Computed values

ZrTiSiGe in Pmm2 by SevenNet-0 (machine-learned potential) (remark: without LO-TO splitting) => highest phonon wavenumber at q = 0 (without LO–TO splitting) 306 cm^-1
AlN in F-43m, +1.6% biaxial strain in the (001) plane, other dimensions held by PBE (remark: without LO-TO splitting) => highest phonon wavenumber at q = 0 (without LO–TO splitting) 608 cm^-1; vs expt.: AlN (F-43m): highest zone-centre phonon = 646 cm⁻¹ (film, infrared spectroscopic ellipsometry)
Sn2BiTaO6 in R-3 by PBEsol (remark: without LO-TO splitting) => highest phonon wavenumber at q = 0 (without LO–TO splitting) 732 cm^-1
Ga2SeS in P-6m2, -1% biaxial strain in the (0001) plane by PET-OMat-S+D3(BJ) (machine-learned potential) (remark: without LO-TO splitting) => highest phonon wavenumber at q = 0 (without LO–TO splitting) 345 cm^-1; vs expt.: unstrained GaSe0.5S0.5 (alloy, layered hexagonal, P63/mmc): highest zone-centre phonon = 340 cm⁻¹ (Raman spectroscopy)
InGa4N5 in I-4m2 by PET-OMAD-S+D3(BJ) (machine-learned potential) (remark: without LO-TO splitting) => highest phonon wavenumber at q = 0 (without LO–TO splitting) 685 cm^-1
W2Mo in P-3m1 by PET-MAD-S 1.6 (machine-learned potential) (remark: without LO-TO splitting) => highest phonon wavenumber at q = 0 (without LO–TO splitting) 202 cm^-1
GaB2Al3Sb6 in P31m by PET-OMat-S (machine-learned potential) (remark: without LO-TO splitting) => highest phonon wavenumber at q = 0 (without LO–TO splitting) 499 cm^-1
Tl2Ge2Br3I3 in Cm by PET-OMat-S (machine-learned potential) (remark: without LO-TO splitting) => highest phonon wavenumber at q = 0 (without LO–TO splitting) 206 cm^-1
Hg3S2Se in P3m1 by MACE-MPA-0+D3(BJ) (machine-learned potential) (remark: without LO-TO splitting) => highest phonon wavenumber at q = 0 (without LO–TO splitting) 264 cm^-1
AlSn in P-6m2 by PBE (remark: without LO-TO splitting) => highest phonon wavenumber at q = 0 (without LO–TO splitting) 221 cm^-1
Hf4Al2CN in P-3m1 by SevenNet-l3i5 (machine-learned potential) (remark: without LO-TO splitting) => highest phonon wavenumber at q = 0 (without LO–TO splitting) 531 cm^-1
K2PdC2 in P-3m1 by PBEsol (remark: without LO-TO splitting) => highest phonon wavenumber at q = 0 (without LO–TO splitting) 1828 cm^-1; vs expt.: highest zone-centre phonon = 1850 cm⁻¹ (powder, Raman)
InAlNSb in P3m1, -1% uniaxial strain along [0001] by LDA (remark: without LO-TO splitting) => highest phonon wavenumber at q = 0 (without LO–TO splitting) 674 cm^-1
Al3NP2 in P3m1 by r2SCAN (remark: without LO-TO splitting) => highest phonon wavenumber at q = 0 (without LO–TO splitting) 691 cm^-1
B20 FeSi, +1% biaxial strain in the (111) plane by PBEsol (remark: without LO-TO splitting) => highest phonon wavenumber at q = 0 (without LO–TO splitting) 477 cm^-1; vs expt.: unstrained FeSi (cubic B20, P213): highest zone-centre phonon = 436 cm⁻¹ (Raman scattering)
Hf3AlC in Pm-3m by PBEsol (remark: without LO-TO splitting) => highest phonon wavenumber at q = 0 (without LO–TO splitting) 635 cm^-1
YSc4InN6 in C2/m by PET-OMAD-S (machine-learned potential) (remark: without LO-TO splitting) => highest phonon wavenumber at q = 0 (without LO–TO splitting) 614 cm^-1
HfTiZr2O8 in Immm, on the lattice of HfTiGe2O8 by PBE (remark: without LO-TO splitting) => highest phonon wavenumber at q = 0 (without LO–TO splitting) 922 cm^-1
In3P2As in P3m1, -0.75% biaxial strain in the (0001) plane by LDA (remark: without LO-TO splitting) => highest phonon wavenumber at q = 0 (without LO–TO splitting) 331 cm^-1
rock-salt LuBi in Fm-3m, +0.8% uniaxial strain along [111] by r2SCAN (remark: without LO-TO splitting) => highest phonon wavenumber at q = 0 (without LO–TO splitting) 114 cm^-1
LuAlO3 in I4/mcm by SevenNet-0 (machine-learned potential) (remark: without LO-TO splitting) => highest phonon wavenumber at q = 0 (without LO–TO splitting) 796 cm^-1
rutile TiO2 in P42/mnm, -3% biaxial strain in the (001) plane by PW91 (remark: without LO-TO splitting) => highest phonon wavenumber at q = 0 (without LO–TO splitting) 830 cm^-1; vs expt.: unstrained TiO2 (rutile, P42/mnm): highest zone-centre phonon = 826 cm⁻¹ (B2g, highest Raman-active mode)
CuAlC2O6 in R-3, +1.5% biaxial strain in the (0001) plane, other dimensions held by MACE-MPA-0 (machine-learned potential) (remark: without LO-TO splitting) => highest phonon wavenumber at q = 0 (without LO–TO splitting) 1339 cm^-1
Ti2CN in P4/mmm, -1.6% uniaxial strain along [100] by PBEsol (remark: without LO-TO splitting) => highest phonon wavenumber at q = 0 (without LO–TO splitting) 617 cm^-1
MnFe2Pd4Ni5 in Pmm2 by PET-OMat-S (machine-learned potential) (remark: without LO-TO splitting) => highest phonon wavenumber at q = 0 (without LO–TO splitting) 252 cm^-1
CsCl-type TlI in Pm-3m by PBEsol (remark: without LO-TO splitting) => highest phonon wavenumber at q = 0 (without LO–TO splitting) 35 cm^-1; vs expt.: zone-centre TO phonon = 52 cm⁻¹ (CsCl type)
AgTaO3 in Pm-3m by LDA (remark: without LO-TO splitting) => highest phonon wavenumber at q = 0 (without LO–TO splitting) 598 cm^-1
CsLiAu2Cl6 in I-4m2 by SevenNet-0 (machine-learned potential) (remark: without LO-TO splitting) => highest phonon wavenumber at q = 0 (without LO–TO splitting) 332 cm^-1
MgAg2 in Immm, -1.5% uniaxial strain along [001] by LDA (remark: without LO-TO splitting) => highest phonon wavenumber at q = 0 (without LO–TO splitting) 244 cm^-1
TiSi in Cmmm, -1.5% biaxial strain in the (001) plane by PET-OMAD-S (machine-learned potential) (remark: without LO-TO splitting) => highest phonon wavenumber at q = 0 (without LO–TO splitting) 370 cm^-1
In4PAs3 in Pmm2, +3.6% biaxial strain in the (001) plane by PBE (remark: without LO-TO splitting) => highest phonon wavenumber at q = 0 (without LO–TO splitting) 277 cm^-1
TiWAl6 in P4/mmm by PBEsol (remark: without LO-TO splitting) => highest phonon wavenumber at q = 0 (without LO–TO splitting) 374 cm^-1